Simulation summary

1. monoclinic W₂Ru₂GeSi₇ (Pm): GGA-PBEsol density 8.640 g/cm^3, average distance from each atom to its closest neighbor 2.497 Å, length of lattice vector a 4.491 Å, cell parameter along the b axis 4.525 Å, length of lattice vector c 7.936 Å, cell angle beta (conventional cell) 91.08 degrees
2. tetragonal PbSrTi₂O₆ (P4mm), constrained to the BaSrTi₂O₆ lattice: HSE06 hybrid DFT calculated lowest direct bandgap 3.898 eV
3. rocksalt RbBr (Fm-3m), (001) in-plane biaxial strain of -1%: GGA-PBEsol density 3.482 g/cm^3, average distance from each atom to its closest neighbor 3.390 Å, shortest bond length from Rb to its first coordination sphere 3.390 Å, maximum first-shell bond length around rubidium 3.432 Å, out-of-plane strain normal to (001) 0.248 % [experimental value: unstrained RbBr (Fm-3m): density 3.36 g/cm³]
4. trigonal InGa₃Te₂Se₂ (P3m1), (0001) in-plane biaxial strain of -1.6%: SevenNet-0+D3(BJ) (machine-learned potential) atomic volume 27.7 Å³ per atom
5. tetragonal FeCo₂Mn (P4mm): GGA-PBE (remark: doubtful) density 8.666 g/cm^3, average distance from each atom to its closest neighbor 2.473 Å, length of lattice vector a 2.482 Å, length of lattice vector c 7.110 Å, ⟨d⟩ from the Mn site to its 12 NNs 2.496 Å
6. trigonal Cs₂PtC₂ (P-3m1): GGA-PBEsol electron effective mass m* 0.31 m0
7. rhombohedral ordered Sn₀.₅Ge₀.₅Se (R-3m): r2SCAN meta-GGA atomic volume 24.7 Å³ per atom
8. trigonal TaNb₂Ru₉ (P-3m1), (10-10) in-plane biaxial strain of -2.4%: PET-OMat-S (machine-learned potential) energy relative to the unstrained structure 25.99 meV/atom, average in-plane stress (σ_xx + σ_yy)/2 (tensile > 0) -12.23 GPa
9. monoclinic Ag₂CuO₃ (C2/c), under uniaxial strain of +4.5% in the [100] direction: GGA-PBEsol length of lattice vector a 12.04 Å, cell parameter along the b axis 4.381 Å, length of lattice vector c 6.583 Å, density 6.998 g/cm^3, average distance from each atom to its closest neighbor 1.981 Å, shortest bond length from Cu to its first coordination sphere 1.912 Å
10. cubic Au₂Zn (Fd-3m), constrained to the Au₂Pb lattice: GGA-PBEsol average distance from each atom to its closest neighbor 2.982 Å, ⟨d⟩ from the Zn site to its 16 NNs 3.343 Å
11. rhombohedral CuBiAsCl (R3m), at 2 gigapascals: DFT-LDA calculated lowest direct bandgap 0.725 eV
12. wüstite (FeO), +2% (001) biaxial strain, out-of-plane dimension fixed: DFT-LDA average distance from each atom to its closest neighbor 2.088 Å, shortest bond length from O to its first coordination sphere 2.088 Å, maximum first-shell bond length around oxygen 2.130 Å
13. orthorhombic ordered Sn₀.₂Si₀.₃Ge₀.₅ (Imm2): GGA-PBEsol E_f 0.05 eV/atom
14. hexagonal In₂GaAlO₆ (P-6m2), under uniaxial strain of +3% in the [0001] direction: MACE-MPA-0 (machine-learned potential) energy relative to the unstrained structure 6.569 meV/atom, uniaxial normal stress (compression negative) 6.033 GPa
15. rhombohedral CdHgSTe (R3m): MACE-MPA-0 (machine-learned potential) atomic volume 31.9 Å³ per atom
16. trigonal LiAu₂ (P-3m1): GGA-PBE N(E) within ~0.2 eV of E_F 0.262 states/eV per atom, Fermi velocity averaged over the Fermi surface 11.73 10⁵ m/s
17. Sb4SeTe5 (Cm), at 1 GPa: rev-vdW-DF2 atomic volume 30.7 Å³ per atom
18. Ba2SbI (P4/mmm), +2.4% biaxial strain in the (001) plane: GGA-PBE energy relative to the unstrained structure 8.547 meV/atom, average in-plane stress (σ_xx + σ_yy)/2 (tensile > 0) 1.207 GPa
19. tetragonal Pb₂TiSnO₆ (P4mm): TASK calculated lowest direct bandgap 3.611 eV
20. orthorhombic AlOCl (Pmmn), under uniaxial strain of +1% in the [100] direction: PBE+D3(BJ) calculated lowest direct bandgap 5.965 eV
21. orthorhombic GeTeS₄ (Cmmm): MACE-MPA-0 (machine-learned potential) atomic volume 23.1 Å³ per atom
22. monoclinic InGaO₃ (Cm), (001) in-plane biaxial strain of +1.2%: GGA-PBEsol electron effective mass m* 0.18 m0
23. rutile GeO₂ (P4₂/mnm): GGA-PBEsol atomic volume 9.5 Å³ per atom [experimental value: volume 9.26 Å³/atom (diffraction)]
24. β-Zn₂V₂O₇ (C2/m), at 6 gigapascals: WC calculated energy gap 1.89 eV